{"compound": "zincblende BP", "measured": "volume = 11.68 Å³/atom (diffraction)", "method": "r2SCAN+rVV10", "volume per atom [Å³ per atom]": 11.6}
{"compound": "wurtzite CdSe", "space_group": "P63mc", "measured": "cohesive energy = 108.8 kcal/mol (atomization energy per formula unit)", "method": "r2SCAN meta-GGA", "atomisation energy per atom [eV/atom]": 2.56}
{"compound": "CTGS (Ca₃Ga₃TaSi₂O₁₄)", "method": "vdW-DF2", "bulk modulus B0 [GPa]": 98}
{"compound": "B-type Sm₂O₃", "system": "geometry: r2SCAN", "measured": "Sm2O3 (B-form, C2/m): optical gap = 5.04 eV (film, 298 K, UV absorption edge)", "method": "CAM-B3LYP", "remark": "4f levels left out", "calculated minimum direct band gap [eV]": 8.62}
{"compound": "BeBr2", "space_group": "Ibam", "measured": "a = 5.569, b = 10.405, c = 5.543 Å (diffraction, on the paper's own axes)", "method": "BLYP", "remark": "it relaxed far from the starting structure", "lattice parameter a [Å]": 10.345, "b-axis length [Å]": 18.818, "unit-cell parameter c [Å]": 5.705}
{"compound": "LuCoC2", "space_group": "Amm2", "method": "B3LYP", "m_spin(Co) [μB]": 0.00}
{"compound": "olivine-type LiMgPO₄", "method": "PBE0", "formation energy [eV/atom]": -2.67}
{"compound": "cubic CaF₂", "measured": "smallest direct gap = 12.1 eV (far-UV reflectance)", "method": "GGA-PBEsol", "calculated minimum direct band gap [eV]": 7.52}